alpha-molybdenum diboride (space group P6/mmm, No. 191) | PET-OMAD-S (machine-learned potential) | mean atomic volume: 8.6 Å^3/atom; vs experiment: volume = 8.14 Å³/atom (diffraction)
zinc-blende aluminium arsenide, uniaxial strain ∥ [111]: -3% | DFT (PBEsol) | cell length a: 5.651 Å | ρ_calc: 3.754 g/cc | mean distance to the closest neighbouring atom: 2.426 Å | minimum distance from Al to its nearest neighbors: 2.426 Å | longest Al bond length in the first coordination shell: 2.454 Å | avg. transverse strain εT: 0.679 %; vs experiment: unstrained AlAs (zincblende, F-43m): a = 5.665 Å (300 K), density = 3.76 g/cm³